Simulation summary

## AgAuF4 (P4/mbm)
r2SCAN+rVV10 results
formation energy: -1.28 eV per atom

## Ti2AlC MAX phase
a learned potential, Reuss's bound at 300 K, on a structure that the potential relaxed and DFT didn't results
Reuss bulk modulus at 300 K by a learned potential: 139.7 GPa
expt.: bulk modulus 139.6 GPa (300 K, resonant ultrasound spectroscopy)

## Sr-Ca-Ga compound SrCaGa6 (Imm2)
r2SCAN+rVV10 results
density: 5.32 g/cm³
energy above competing phases: 24 meV/atom
cohesive energy: 3.31 eV/atom
states at Fermi level: 0.27 per eV per atom

## BiSb3O6 (P1)
rev-vdW-DF2 results
density: 6.23 g/cm³

## CsCl-type TiOs
r²SCAN results
phonon-limited resistivity at 300 K along the best direction in r2SCAN: 4.20 μΩ cm
ratio of the highest to the lowest resistivity by direction in r2SCAN: 1
phonon-limited resistivity at 77 K by Ziman's formula in r2SCAN: 0.41 μΩ cm
rise of the phonon-limited resistivity with temperature at 300 K in r2SCAN: 0.40 % per K
Drude lifetime of the electrons at 300 K in r2SCAN: 65.9 fs
plasma energy in r2SCAN: 4.20 eV

## CsIF2 (R-3m)
r2SCAN+rVV10 results
magnetic moment: 0.00 μB per atom

## BeThB2O6 (P2_1)
r²SCAN results
electronic permittivity: 3.97
lowest optical vibration at Γ: 72 cm⁻¹
highest vibration at Γ, with the longitudinal shift: 1206 cm⁻¹
mean frequency of the polar vibrations: 130 cm⁻¹

## Pd2SnPo (P-6m2), wavelength: 633, thickness: 10
PBE results
least plasma energy over polarisations: 5.01 eV
reflectance at 633 nm: 66 %
plasmonic quality −ε1/ε2 at 633 nm: 0.61
lightness L*: 84
redness a*: -2
yellowness b*: 11

## strontium zinc tin sulfide SrZnSnS4 (Ama2)
r2SCAN, static, by perturbation theory results
powder's static d: 10.13 pm/V
static d for like polarisations in the best direction: 15.33 pm/V

## potassium vanadium tungsten oxide KVWO6 (Cm)
r2SCAN+rVV10 results
volume: 14.2 Å³ per atom

## Li2(OH)F (I4mm)
r2SCAN+rVV10 results
density: 1.55 g/cm³
energy above competing phases: 64 meV/atom
cohesive energy: 4.07 eV/atom

## rubidium potassium aluminum fluoride Rb2KAlF6 (Fm-3m)
r²SCAN results
formation energy: -3.44 eV per atom